At the PET-MAD-S 1.6 (machine-learned potential) level, monoclinic Al₁₂Sb₃PAs₈ (space group Cm) shows a bulk modulus of 63 GPa.

According to optB88-vdW, trigonal ZrSn₃Se₈ (space group P3̄m1) has a bulk modulus of 32 GPa.

According to r2SCAN meta-GGA, monoclinic ScInAlBP₄ (space group Cm) has a bulk modulus of 72 GPa.

At the DFT-LDA level, cubic ZnCdRh₄O₈ (space group F4̄3m) shows a bulk modulus of 216 GPa.

According to DFT (PBEsol), monoclinic CaMgO₄ (space group P2₁/c) has a bulk modulus of 113 GPa.

According to PET-MAD-S 1.6+D3(BJ) (machine-learned potential), MgZnCl4 (space group C2/m) has a bulk modulus of 25 GPa.

At the SevenNet-l3i5 (machine-learned potential) level, monoclinic HfZrSnGeO₈ (space group Pm) shows a bulk modulus of 196 GPa.

According to SevenNet-l3i5 (machine-learned potential), rhombohedral TiNiSi₄ (space group R3̄m) has a bulk modulus of 114 GPa.

According to PET-OMat-S (machine-learned potential), orthorhombic Si₃GeSn₂ (space group Imm2) has a bulk modulus of 58 GPa.

At the MACE-MPA-0 (machine-learned potential) level, rhombohedral HfZrCO (space group R3m) shows a bulk modulus of 216 GPa.

At the PET-MAD-S 1.6 (machine-learned potential) level, triclinic Ga₆AsP₄N (space group P1) shows a bulk modulus of 87 GPa.

According to PBE+D3(BJ), TiPBr (space group Pmmn) has a bulk modulus of 35 GPa.

According to SevenNet-l3i5+D3(BJ) (machine-learned potential), monoclinic Mg₂HgZnSe₄ (space group Cm) has a bulk modulus of 50 GPa.

At the DFT-LDA level, Ti2CoCu (space group P21/m) shows a bulk modulus of 152 GPa.

According to DFT (PBEsol), indium monophosphide (InP) has a bulk modulus of 66 GPa. Measurements on it find a bulk modulus of 71.1 GPa.

At the PET-OMAD-S (machine-learned potential) level, orthorhombic ordered W₀.₅Mo₀.₅Si₂ (space group Cmme) shows a bulk modulus of 209 GPa.

According to DFT (PBEsol), Zn2SeTe (space group P2) has a bulk modulus of 62 GPa.

According to MACE-MPA-0 (machine-learned potential), tetragonal Fe₃Co₄ (space group I4mm) has a bulk modulus of 201 GPa.

At the SevenNet-l3i5 (machine-learned potential) level, orthorhombic InGaAlP₃ (space group Imm2) shows a bulk modulus of 67 GPa.

At the PET-OMat-S (machine-learned potential) level, tetragonal Ti₂VN₃ (space group I4/mmm) shows a bulk modulus of 260 GPa.

At the PET-OMat-S (machine-learned potential) level, hexagonal diamond elemental silicon shows a bulk modulus of 92 GPa. Measurements on Si (Fd-3m) find a bulk modulus of 98.8 GPa (isothermal).

According to rigid-ion Morse (force field), monoclinic zinc tin trioxide (ZnSnO₃) (space group C2/m) has a bulk modulus of 150 GPa.

At the DFT (PBEsol) level, Y4S5O (space group P21212) shows a bulk modulus of 74 GPa.

At the PET-OMat-S (machine-learned potential) level, Al3N2P (space group P3m1) shows a bulk modulus of 129 GPa.